Simulation summary

According to rVV10, InAuS (space group Pma2, no. 28) has a density of 6.895 g/cm^3, a mean NN distance of 2.439 Å and an average of the 2 shortest interatomic distances from the Au site of 2.331 Å.
At the PBEsol level, Li4SnSiSb4 (space group Amm2) shows a density of 4.685 g/cm^3, a mean NN distance of 2.711 Å, a unit cell dimension a of 14.34 Å, a unit-cell parameter b of 3.134 Å, a cell parameter along the c axis of 10.43 Å and a mean first-shell distance ⟨R⟩ for the Sb site of 2.902 Å.
According to PBEsol, Mg3STe2 (space group P-3m1, no. 164) has a density of 4.363 g/cm^3, a mean NN distance of 2.808 Å, a unit cell dimension a of 4.013 Å, a cell parameter along the c axis of 9.828 Å and an average of the 6 shortest interatomic distances from the Mg site of 2.840 Å.
According to PBEsol, Mn3Ru3In2C2 (space group P4mm, no. 99) has a density of 9.414 g/cm^3, a mean NN distance of 2.131 Å, a unit cell dimension a of 4.018 Å and a cell parameter along the c axis of 7.886 Å.
In experiments on unstrained InTe (tetragonal, I4/mcm), the density is 6.29 g/cm³. According to PBEsol, indium monotelluride-II (-2.4% biaxial strain in the (001) plane) has a density of 7.084 g/cm^3, a mean NN distance of 3.007 Å, a minimum first-shell coordination distance d_min of In of 3.007 Å, a longest In bond length in the first coordination shell of 3.143 Å and an ε⊥ (normal to the (001) plane) of 2.031 %.
According to r2SCAN, Na2HgSiO4 (space group C2221) has a density of 4.875 g/cm^3, a mean NN distance of 1.868 Å, a unit cell dimension a of 7.820 Å, a unit-cell parameter b of 8.361 Å, a cell parameter along the c axis of 7.057 Å and an average of the 4 shortest interatomic distances from the Hg site of 2.255 Å.
According to PBE, Li2Pd3SN8 (space group R-3m) has a density of 5.214 g/cm^3, a mean NN distance of 1.896 Å, a unit cell dimension a of 6.100 Å, a cell parameter along the c axis of 14.15 Å and a mean first-shell distance ⟨R⟩ for the N site of 1.917 Å.
According to PBE, LaBiSc2O6 (space group I-42m) has a density of 6.637 g/cm^3, a mean NN distance of 2.158 Å, a unit cell dimension a of 5.721 Å, a cell parameter along the c axis of 8.161 Å and an average of the 6 shortest interatomic distances from the Sc site of 2.088 Å.
In the lab, LaScO3 (perovskite, Pnma) shows a density of 5.786 g/cm³ (from unit-cell volume). According to PBE, cubic lanthanum scandate has a density of 5.709 g/cm^3, a mean NN distance of 2.204 Å, a unit cell dimension a of 4.070 Å and an average of the 6 shortest interatomic distances from the Sc site of 2.035 Å.
At the PBE level, InGa3O6 (space group R-3) (R-3 order with 50% unlike pairs) shows a density of 6.444 g/cm^3, a mean NN distance of 1.980 Å, a unit cell dimension a of 5.187 Å and a cell parameter along the c axis of 27.87 Å.
According to PBEsol, KCuI3 (space group P63/mmc, no. 194) has a density of 4.812 g/cm^3, a mean NN distance of 2.966 Å, a unit cell dimension a of 7.564 Å, a cell parameter along the c axis of 6.733 Å and an average of the 12 shortest interatomic distances from the K site of 3.896 Å.
At the PBE+D3(BJ) level, CdMgAsCl (space group P-6m2, no. 187) shows a density of 4.099 g/cm^3, a mean NN distance of 2.623 Å, a unit cell dimension a of 4.543 Å, a cell parameter along the c axis of 5.600 Å and a mean first-shell distance ⟨R⟩ for the Mg site of 2.623 Å.
In the lab, AlP (cubic, F-43m) shows a density of 2.4 g/cm³ (300 K). At the LDA level, 2H-aluminium phosphide shows a density of 2.387 g/cm^3, a mean NN distance of 2.354 Å, a unit cell dimension a of 3.841 Å, a cell parameter along the c axis of 6.310 Å and an average of the 4 shortest interatomic distances from the Al site of 2.357 Å.
When Nb2CSn (P63/mmc) is measured, the density is 8.4 g/cm³ and a = 3.239, c = 13.87 Å (211 MAX phase, hexagonal, powder, 300 K, synchrotron XRD). At the PBE level, Nb2CSn MAX phase shows a density of 8.198 g/cm^3, a mean NN distance of 2.402 Å, a unit cell dimension a of 3.265 Å, a cell parameter along the c axis of 13.89 Å and an average of the 3 shortest interatomic distances from the Nb site of 2.203 Å.
According to LDA, ScNbO4 (space group P-4m2) has a density of 5.514 g/cm^3, a unit cell dimension a of 3.458 Å and a cell parameter along the c axis of 5.085 Å.
At the r2SCAN level, SnPbSSe (space group R3m, no. 160) shows a density of 6.677 g/cm^3, a mean NN distance of 2.918 Å, a unit cell dimension a of 4.236 Å and an average of the 6 shortest interatomic distances from the Pb site of 3.041 Å.
At the PBEsol level, TbAg2Ga (space group Fm-3m) (-1.6% uniaxial strain along [001]) shows a density of 9.656 g/cm^3, a mean NN distance of 2.917 Å, a minimum first-shell coordination distance d_min of Ga of 2.917 Å, a longest Ga bond length in the first coordination shell of 2.917 Å and an average transverse strain of 0.734 %.
At the PBEsol level, ZrNiH2 (space group Cmmm, no. 65) shows a density of 7.305 g/cm^3, a mean NN distance of 1.946 Å, a unit cell dimension a of 6.305 Å, a cell parameter along the c axis of 2.916 Å and an average of the 5 shortest interatomic distances from the Ni site of 1.911 Å.
According to PBEsol, TaIrO4 (space group P21/c) has a density of 10.71 g/cm^3, a mean NN distance of 1.984 Å, a unit cell dimension a of 5.624 Å, a unit-cell parameter b of 4.840 Å, a cell parameter along the c axis of 5.579 Å and an angle between the a and c axes of the conventional cell of 116.7 deg.
According to r2SCAN, VSiO4 (space group I41md, no. 109) has a density of 4.518 g/cm^3, a mean NN distance of 1.778 Å, a unit cell dimension a of 6.053 Å, a cell parameter along the c axis of 5.738 Å and an average of the 6 shortest interatomic distances from the V site of 1.921 Å.
In the lab, HgO (montroydite, orthorhombic, Pnma) shows a density of 11.14 g/cm³. At the PBEsol level, HgO (space group P63mc) shows a density of 10.26 g/cm^3, a mean NN distance of 2.230 Å, a unit cell dimension a of 3.756 Å, a cell parameter along the c axis of 17.22 Å and an average of the 4 shortest interatomic distances from the O site of 2.260 Å.
At the PBE level, Nb3Mn3Al2 (space group R3m, no. 160) shows a density of 6.984 g/cm^3, a mean NN distance of 2.615 Å, a unit cell dimension a of 4.356 Å, a cell parameter along the c axis of 21.59 Å and an average of the 8 shortest interatomic distances from the Nb site of 2.692 Å.
In experiments on Ba2SnS4 (α, modified β-K2SO4 type, P21/c), the density is 4.09 g/cm³. According to PBE, Ba2SnS4 (space group Ama2) has a density of 3.976 g/cm^3, a mean NN distance of 2.606 Å, a unit cell dimension a of 10.45 Å, a unit-cell parameter b of 10.93 Å, a cell parameter along the c axis of 7.628 Å and a mean first-shell distance ⟨R⟩ for the Ba site of 3.193 Å.
According to PBEsol, SrBa2F6 (space group P-3m1, no. 164) has a density of 4.842 g/cm^3, a mean NN distance of 2.560 Å, a unit cell dimension a of 4.257 Å, a cell parameter along the c axis of 10.41 Å and an average of the 8 shortest interatomic distances from the Ba site of 2.637 Å.